{"compound": "ordered Ge0.25Si0.75O2", "space_group": "Cmmm", "system": "+0.5% biaxial strain parallel to (001)", "method": "rigid-ion Morse (force field)", "total energy per atom referenced to zero strain [meV atom⁻¹]": 0.572, "mean in-plane stress (negative in compression) [GPa]": 2.083}
{"compound": "intermetallic TiNbRu2", "space_group": "P4/mmm", "method": "DFT-PBEsol", "V/N [Å3/atom]": 14.8}
{"compound": "rutile-type ZrO2", "space_group": "P42/mnm", "system": "+2.4% biaxial strain in the (001) plane", "method": "PET-MAD-S 1.6 (machine-learned potential)", "V/N [Å3/atom]": 13.3, "measured": "unstrained ZrO2 (P21/c): volume 11.88 Å³/atom (diffraction)"}
{"compound": "intermetallic CoCu", "space_group": "P-6m2", "method": "DFT-PBEsol", "ΔEf [eV/atom]": 0.16}
{"compound": "WMoS6", "space_group": "Pmma", "method": "DFT (r2SCAN)", "D(E) averaged from about 0.4 eV below to about 0.4 eV above EF [states/eV per atom]": 0.238}
{"compound": "GeSiCSn", "space_group": "P3m1", "system": "at 3 gigapascals", "method": "r²SCAN+rVV10", "computed band gap [eV]": 0.00}
{"compound": "intermetallic TiW", "space_group": "Cmmm", "system": "uniaxial [010] strain of -1.5%", "method": "DFT-PBEsol", "remark": "without LO-TO splitting", "highest phonon wavenumber at q = 0 (without LO–TO splitting) [1/cm]": 242}
{"compound": "hafnium titanium vanadium oxide HfTi2VO8", "space_group": "Imm2", "method": "MACE-MPA-0 (machine-learned potential)", "lowest zone-center optical phonon frequency (negative if imaginary) [1/cm]": -98.52}
{"compound": "CoRuGeSi", "space_group": "Pmn21", "method": "DFT-PBEsol", "calculated density [g/cc]": 8.307, "⟨dNN⟩ [Å]": 2.356, "lattice parameter a [Å]": 2.979, "b lattice parameter [Å]": 5.634, "length of lattice vector c [Å]": 6.210, "mean Co-site bond distance (CN = 12) [Å]": 2.660}
{"compound": "ScInSiS", "space_group": "P3m1", "method": "vdW-DF-cx", "computed band gap [eV]": 0.00}
{"compound": "BeCdSeTe", "space_group": "Pmm2", "method": "PBE0@PBE", "computed direct band gap [eV]": 2.553}
{"compound": "ordered K0.5Li0.5TaO3", "space_group": "R32", "method": "DFT-PBEsol", "remark": "doubtful", "length of lattice vector c [Å]": 13.71}